[HSE06] AlZnAgSc (No. 216), biaxial ε∥ = +2%, (001) plane (remark: doubtful: the average over energy may be far from the value at the Fermi level itself, and can even change the other way): mean density of states in a window of roughly ±0.2 eV centred on EF = 0.280 states/eV per atom
[HSE06] PtCoBaP2 (No. 119): bulk elastic modulus = 71 GPa
[r²SCAN] Zn2MgO3 (No. 36): static relative permittivity = 7.6
[WC] Fe2BC (No. 38): average volume per atom = 7.7 Å3/atom
[GGA-PBEsol] VZn7 (Fm-3m): average volume per atom = 13.7 Å3/atom
[r²SCAN] NiTiZr2 (No. 123) (remark: without LO-TO splitting): highest phonon wavenumber at q = 0 (without LO–TO splitting) = 243 cm⁻¹
[sX-LDA] NaGeO6I (No. 149), biaxial ε∥ = -3%, (0001) plane: theoretical smallest valence-to-conduction band gap at the same k-point = 6.122 eV, total energy per atom referenced to zero strain = 28.59 meV/atom, avg. in-plane stress (+ = tension) = -13.06 GPa
[LDA] Ni2ReTi3 (No. 123): average volume per atom = 13.3 Å3/atom
[HSE06+D3] SeS (selenium monosulfide) (No. 1), biaxial ε∥ = +1.5%, (010) plane: average volume per atom = 29.4 Å3/atom
[GGA-PBEsol] Mg2Si2P3As (No. 5): me* = 0.34 m_0
[r²SCAN] AlGaNAs (No. 156), pressurized to 3 GPa (remark: doubtful): ρλ along the c-axis = 102.4 10⁻¹⁶ Ω m²
[PET-MAD-S 1.6 (machine-learned potential)] Ag2RbCsS2 (No. 99): bulk elastic modulus = 24 GPa
[MS-B86bl] CdPb4S3Se2 (No. 160): E_form = -0.43 eV per atom
[HSE12s] AgSnGe (No. 216), in the unit cell of SnPtGe: theoretical band gap = 0.00 eV
[HSE06] VTiGe (No. 25): mean density of states in a window of roughly ±0.2 eV centred on EF = 0.467 states/eV per atom
[r²SCAN+D3(BJ)] LiS8 (No. 2), pressurized to 4.5 GPa: wavenumber of the lowest-lying optical phonon at the Brillouin zone centre (negative if imaginary) = 52.75 cm⁻¹
[HSE06] Zn3Ni (No. 139): mean density of states in a window of roughly ±0.2 eV centred on EF = 0.202 states/eV per atom, Fermi velocity averaged over the Fermi surface = 10.49 10⁵ m/s
[r²SCAN] rhombohedral lanthanum gallate, ε_biax = +3.6% in the (0001) plane, all other strains zero: total energy per atom referenced to zero strain = 40.46 meV/atom, avg. in-plane stress (+ = tension) = 14.11 GPa
[HSE12s] EuB2 (I4/mmm) (remark: not the ground state): net magnetic moment μ = 2.32 Bohr magnetons per atom
[MACE-MPA-0 (machine-learned potential)] SnPb2CGe2 (I-4m2): average volume per atom = 26.1 Å3/atom
[r²SCANh] PbO (lead(II) oxide) (No. 62), biaxial ε∥ = -3%, (100) plane: theoretical band gap = 2.51 eV; vs experiment: unstrained PbO (tetragonal alpha-PbO, P4/nmm): band gap = 1.9 eV (optical measurement)
[LDA] Fe2Y2CSi2 (No. 12), pressurized to 4.5 GPa: average volume per atom = 14.1 Å3/atom
[r²SCAN] GaZn2Lu3 (No. 123): electrical resistivity at 300 K = 28.9 μΩ·cm
[MS-B86bl] Pt2ZrLaGe2 (No. 164): mean density of states in a window of roughly ±0.2 eV centred on EF = 0.476 states/eV per atom
[WC] MgCd2S2Se (I-4m2), on the lattice of MgZn2S2Se: me* = 0.17 m_0
[rVV10] NSe2O (No. 2), pressurized to 0.5 GPa: average volume per atom = 18.8 Å3/atom
[LDA] NaCs2AsBr6 (No. 225): average volume per atom = 31.2 Å3/atom
[LDA] Cr3N (P6322), -1.5% biaxial strain in the (0001) plane: mean density of states in a window of roughly ±0.2 eV centred on EF = 0.917 states/eV per atom, total energy per atom referenced to zero strain = 7.148 meV/atom, avg. in-plane stress (+ = tension) = -7.976 GPa
[r²SCAN] GaAu2Mg (No. 123): theoretical band gap = 0.00 eV
[M06-SX] YNi2P2 (P-3m1): mean density of states in a window of roughly ±0.2 eV centred on EF = 0.413 states/eV per atom
[PET-OMAD-S (machine-learned potential)] Pb4SbSe2Br (No. 139): G_VRH = 15.20 GPa, polycrystalline Young's modulus (Hill) = 40.64 GPa, elastic constant C11 = 97.78 GPa, elastic constant C12 = 16.37 GPa, elastic constant C13 = 9.84 GPa, elastic constant C33 = 106.0 GPa
[GGA-PBEsol] BaNiO3 (barium nickelate) (No. 186), +2.4% [1-100] uniaxial strain, lateral dimensions fixed (remark: doubtful: the cells may differ in a second way, such as a distortion that only some of them made, so their differences needn't come from the stated change; without LO-TO splitting): highest phonon wavenumber at q = 0 (without LO–TO splitting) = 632 cm⁻¹